Simulation summary

| formula | space group | system | theory | remark | result | experimental value |
|---|---|---|---|---|---|---|
| AlTi4SiC2 | P-6m2 | - | PET-OMat-S (machine-learned potential) | - | bulk modulus 148 GPa | - |
| Ta2Se3 | P21/m | +1.5% biaxial strain in the (100) plane | HSE06 | - | volume 20.4 Å³/atom | - |
| C5H12Cl2N4OZn | P-1 | - | rVV10 | without LO-TO splitting | top optical phonon 3446 cm-1 | - |
| ordered Si0.5Ge0.5S2 | P1 | - | MACE-MPA-0 (machine-learned potential) | - | bulk modulus 23 GPa | - |
| IrCr | P4/mmm | - | PBEsol | - | net moment 0.00 μB/atom | - |
| In7PBi4Sb2 | R3m | - | GAM | - | density of states within about 0.4 eV of the Fermi level 0.107 states/eV per atom | - |
| CaCu5-type LaNi5 | P6/mmm | - | PET-OMat-S (machine-learned potential) | - | volume 14.2 Å³/atom | volume 14.42 Å³/atom (diffraction) |
| PbZnSe2 | P4/mmm | - | PBEsol | - | volume 21.7 Å³/atom | - |
| SnTi3 | Pm-3m | -1.6% biaxial strain parallel to (001) | HSE12s | - | mean Fermi velocity 2.489 10⁵ m/s; energy relative to the unstrained cell 2.251 meV/atom; mean in-plane stress, positive in tension -1.751 GPa | - |
| Zn3Hg2Cd3S8 | P3m1 | - | HSE06 | - | calculated band gap 1.61 eV | - |
| CS14 | R-3m | - | r2SCAN+D3(BJ) | - | volume 25.6 Å³/atom | volume 25.30 Å³/atom (diffraction) |
| GaPt6Pd2 | Imm2 | - | PET-MAD-S 1.6 (machine-learned potential) | - | energy of formation -0.25 eV/atom | - |
| PdFeHf2P2 | P-4m2 | - | r2SCAN | - | mean electron mass 0.37 m_e | - |
| LaPS | Pnma | +3% uniaxial strain parallel to [100] | r2SCANh | - | calculated smallest direct gap 1.267 eV | - |
| YS2 | P21/c | - | r2SCAN | - | energy of formation -2.03 eV/atom | - |
| La4PdIrSn8 | Cm | - | PET-OMat-S (machine-learned potential) | - | energy of formation -0.72 eV/atom | - |
| InScS2 | P6_3/mmc | -1% biaxial strain parallel to (10-10) | HSE06 | - | volume 22.3 Å³/atom | - |
| Ni12Rh3Ir | Imm2 | - | r2SCAN | - | density 9.735 g/cm³; mean distance to the nearest neighbour 2.364 Å; lattice constant a 4.034 Å; lattice constant b 14.59 Å; lattice constant c 6.985 Å; mean distance from the Ni site to its first shell of neighbours 2.565 Å | - |
| PtCo4Mn3 | P-4m2 | [100]–[001] shear strain: +3% | SevenNet-0 (machine-learned potential) | - | energy relative to the unstrained cell 2.144 meV/atom; shear stress 1.978 GPa | - |
| BiAu3Na2RbAs | R3m | - | SevenNet-0 (machine-learned potential) | doubtful: it relaxed to a cell whose proportions differ from the given one's by over 8% | shear modulus (Hill average) 6.52 GPa; Young's modulus (Hill average) 17.31 GPa; elastic constant C11 36.22 GPa; elastic constant C12 21.18 GPa; elastic constant C13 13.16 GPa; elastic constant C33 13.33 GPa | - |
| CuAuAs2O2Se2 | P-4m2 | - | MACE-MPA-0 (machine-learned potential) | - | energy of formation -0.25 eV/atom | - |
| KCN (potassium cyanide) | R3m | pressure: 20 GPa | HSE06 | - | lattice constant a 4.588 Å; lattice constant c 6.527 Å; density 2.727 g/cm³; mean distance to the nearest neighbour 1.650 Å; shortest distance from K to its first shell of neighbours 2.626 Å; longest distance from K to its first shell of neighbours 2.738 Å | KCN (Fm-3m) at ambient pressure: density 1.553 g/cm³ |
| Ti4CdSiC2 | P-6m2 | - | r2SCAN | - | density of states within about 0.2 eV of the Fermi level 0.398 states/eV per atom; shear modulus (Hill average) 96.50 GPa; Young's modulus (Hill average) 236.8 GPa; elastic constant C11 298.1 GPa; elastic constant C12 78.24 GPa; elastic constant C13 69.10 GPa | - |
| Sn2NbSe2S4 | C2/m | -1.5% biaxial strain parallel to (001) | r2SCAN+D3(BJ) | - | longest distance from S to its first shell of neighbours 2.643 Å; strain normal to the (001) plane 0.750 % | - |